First-principles data

| crystal | symmetry | system | lab value | theory | remark | volume [Å³/atom] |
|---|---|---|---|---|---|---|
| cadmium tin diphosphide | R3m, rhombohedral | +1.5% uniaxial strain along [0001] | - | PET-OMAD-S (machine-learned potential) | - | 25 |
| ordered Cd0.5Hg0.5S | P3m1, trigonal | - | - | DFT-PBE | - | 27 |
| K2MnNiF8 | P21/c | - | - | PBE+U | - | 15 |
| Ga2AsBi | P-4m2, tetragonal | at 1.5 GPa | - | DFT-PBEsol | - | 22 |
| NiSe | P42/mmc | +1.5% uniaxial strain along [001] | unstrained NiSe (P63/mmc): volume 15.51 Å³/atom (diffraction) | PET-OMat-S (machine-learned potential) | - | 19 |
| Pb2ZrHfO6 | P4mm | - | - | rVV10 | - | 15 |
| InHfZr3AlN2 | P3m1, trigonal | - | - | DFT-PBEsol | - | 16 |
| B1 zirconium(IV) carbide | - | - | volume 12.98 Å³/atom (298 K, diffraction) | DFT-PBEsol | - | 13 |
| SnGeSi2O8 | Immm, orthorhombic | at 6 GPa | - | rigid-ion Morse (force field) | - | 9 |
| Sr4ZrTi3O12 | Pmmm | +1% biaxial strain in the (010) plane | - | rigid-ion Morse (force field) | - | 13 |
| La2ScNb | Pmm2, orthorhombic | - | - | DFT (LDA) | doubtful | 24 |
| Sn3SiGe2 | Imm2, orthorhombic | - | - | DFT-r2SCAN | - | 28 |
| In2GaAlS6 | P-6m2 | - | - | PBEsol+D3(BJ)-ATM | - | 20 |
| In4Ga3As7 | R3m, rhombohedral | R3m order with 29% unlike pairs | - | SevenNet-l3i5 (machine-learned potential) | - | 27 |
| Na2KBiF6 | Fm-3m | - | - | DFT-PBE | - | 22 |
| ordered Zr0.25Ti0.75O2 | P-4m2, tetragonal | - | - | GFN1-xTB (tight binding) | - | 11 |
| Se | P3121 | +2% uniaxial strain along [0001] | unstrained Se (P3221): volume 27.10 Å³/atom (diffraction) | optB88-vdW | - | 27 |
| CuCd | Pm-3m, cubic | +1% biaxial strain in the (001) plane | - | DFT-PBEsol | - | 15 |
| SmO | Fm-3m, cubic | at 6 GPa | SmO (Fm-3m) at ambient pressure: volume 15.52 Å³/atom (diffraction) | LAK | - | 16 |
| ordered CdSe0.5Te0.5 | P3m1, trigonal | -1.5% biaxial strain in the (0001) plane | - | PET-OMat-S (machine-learned potential) | - | 32 |
| monoclinic HfO2 | P21/c | +1.2% biaxial strain in the (001) plane | unstrained HfO2 (P21/c): volume 11.53 Å³/atom (diffraction) | DFT-r2SCAN | - | 12 |
| TiIr3O8 | C2/m, monoclinic | +2.4% uniaxial strain along [010] | - | DFT-PBE | - | 11 |
| Cd5ZnSSe5 | Cm, monoclinic | - | - | Stillinger-Weber (force field) | - | 26 |
| Sc4In3N7 | C2/m, monoclinic | - | - | r2SCAN+D3(BJ) | - | 12 |
| Mn3NiCu2Al6 | P2/m | - | - | DFT-PBE | - | 13 |
| SnWO5 | Cc | at 2 GPa | - | SevenNet-l3i5 (machine-learned potential) | - | 12 |
| In4TeSeS2 | P3m1, trigonal | - | - | PBE+D3 | - | 30 |
| Ba2TaRuO6 | P4/mmm, tetragonal | - | - | DFT-PBEsol | - | 13 |
| cubic germanium(II) telluride | Fm-3m, cubic | - | volume 26.81 Å³/atom (diffraction) | DFT-PBEsol | - | 26 |
| ordered Sn0.2Ge0.4Si0.4 | R3m, rhombohedral | - | - | DFT-PBEsol | - | 24 |
| indium sesquioxide | R-3, rhombohedral | - | In2O3 (R-3c): volume 12.61 Å³/atom (diffraction) | DFT-PBEsol | - | 14 |
| CsCl-type AlPt | - | - | - | DFT (LDA) | - | 14 |